{"formula": "Al1 Ga2 Y6", "sg": "P-62m, no. 189", "xc": "DFT-r2SCAN", "mean atomic volume [A^3/atom]": 27.1}
{"formula": "C20H16CoN6O10", "sg": "P-1, no. 2", "xc": "r2SCAN+rVV10", "mean atomic volume [A^3/atom]": 9.2}
{"formula": "Ce1 Cu1 F5", "sg": "C2/c, no. 15", "xc": "DFT-r2SCAN", "mean atomic volume [A^3/atom]": 15.9}
{"formula": "Au1 Cs2 F6", "sg": "I4/mmm, no. 139", "xc": "DFT-r2SCAN", "mean atomic volume [A^3/atom]": 20.8}
{"formula": "SiO2", "sg": "I4/mcm", "measured": "SiO2 (P3121): volume = 12.62 Å³/atom (diffraction)", "xc": "DFT-r2SCAN", "mean atomic volume [A^3/atom]": 18.2}
{"formula": "Zr2Pd3Si4", "sg": "Cmce", "xc": "DFT-r2SCAN", "mean atomic volume [A^3/atom]": 15.5}
{"formula": "Ga1 Sc1 Zn1", "sg": "Imm2, no. 44", "xc": "DFT-r2SCAN", "mean atomic volume [A^3/atom]": 17.3}
{"formula": "Ag5 Sr1 Zn2", "sg": "Immm, no. 71", "xc": "DFT-r2SCAN", "mean atomic volume [A^3/atom]": 20.1}
{"formula": "Ba1 Se4 Si1 Sr1", "sg": "P21/m, no. 11", "xc": "r2SCAN+rVV10", "mean atomic volume [A^3/atom]": 28.9}
{"formula": "Au1 C2 Zr4", "sg": "Cmcm, no. 63", "xc": "DFT-r2SCAN", "mean atomic volume [A^3/atom]": 16.8}
{"formula": "HfMo3", "sg": "Immm", "xc": "DFT-r2SCAN", "mean atomic volume [A^3/atom]": 16.8}
{"formula": "Fe4 O15 Sr5 W1", "sg": "C2/m, no. 12", "xc": "r2SCAN+U", "mean atomic volume [A^3/atom]": 11.9}